Computed values

Experiment gives unstrained AlAs (F-43m) a volume of 22.67 Å³/atom (diffraction). According to GFN1-xTB (tight binding), cubic aluminum arsenide (biaxially strained by -0.8% in the (110) plane) has a mean atomic volume of 21.5 Å3/atom.